Cs2NaVO4 (P21/m): theory against experiment

### Volume
| source | value | notes |
|---|---|---|
| PBEsol | 19.03 Å³/atom | calculated |
| PBE | 20.31 Å³/atom | calculated |
| HSE06 | 19.72 Å³/atom | calculated |
| the RPA on the volume (on PBEsol's orbitals) | 19.33 Å³/atom | calculated |
| PBE+U | 20.49 Å³/atom | calculated |
| r²SCAN | 19.38 Å³/atom | calculated |
| PET-OMAD-S (machine-learned potential) | 19.02 Å³/atom | calculated |
| r²SCAN+rVV10 | 18.87 Å³/atom | calculated |
| expt. | 20.14 Å³/atom | diffraction |